When Pt2Ni3TiAl6 (Amm2, no. 38) (uniaxial strain ∥ [100]: +2.25%) is calculated with rMS-RPBEl (remark: doubtful: the average over energy may be far from the value at the Fermi level itself, and can even change the other way), the near-Fermi-level density of states (DOS, window half-width ≈ 0.4 eV) is 0.451 states/eV per atom.

When Zr4PbC2Se (P-6m2, no. 187) (using the Zr4SnC2Se cell parameters) is calculated with vdW-DF3-opt2, the near-Fermi-level density of states (DOS, window half-width ≈ 0.2 eV) is 0.361 states/eV per atom.

We ran PET-OMat-S (machine-learned potential) on NbMo2SiN2 (P4mm, no. 99) (remark: without LO-TO splitting) and found that its highest-frequency Γ mode without LO–TO splitting is 561 cm-1.

We ran r2SCAN+D3(BJ) on S (P21/c, no. 14) (4 GPa) and found that its cell parameter a is 9.225 Å, its lattice parameter c is 8.598 Å, its ρ is 2.621 g/cm3, its avg. NN distance r_NN is 2.000 Å, its d_min(S–first shell) is 1.973 Å and its longest S–X distance (X = first-shell neighbor) is 2.167 Å. Measurements on S (P21/c) find a = 9.68, b = 7.641, c = 9.409 Å (163 K, X-ray structure analysis, on the paper's own axes). Measurements on S (monoclinic, P21/c) at ambient pressure find a density of 2 g/cm³ (298 K).

We ran DFT-LDA on CoNi2Sn (P4/mmm, no. 123) (using the RhNi2Sn cell parameters) and found that its near-Fermi-level density of states (DOS, window half-width ≈ 0.2 eV) is 1.295 states/eV per atom, its Fermi-surface average of v_F is 1.382 10⁵ m/s, its spin polarization near the Fermi level is -70.34 % and its largest local spin magnetic moment μ_spin is 0.852 Bohr magnetons.

When Y2CuZn4Ga3 (P-4m2) (+2% biaxial strain in the (100) plane) is calculated with r2SCAN meta-GGA, the atomic volume is 18.0 Å^3/atom.

We ran r2SCAN meta-GGA on LiNbO3-type TiMnO3 (-2.4% isotropic strain within the (0001) plane) and found that its calculated minimum direct energy gap is 1.467 eV.

We ran DFT (PBEsol) on Pt3Ir2PdNi6 (Pmm2, no. 25) and found that its ρ is 15.62 g/cm3, its avg. NN distance r_NN is 2.573 Å, its cell parameter a is 3.658 Å, its lattice parameter b is 3.751 Å, its lattice parameter c is 11.06 Å and its average of the 12 shortest interatomic distances from the Pt site is 2.616 Å.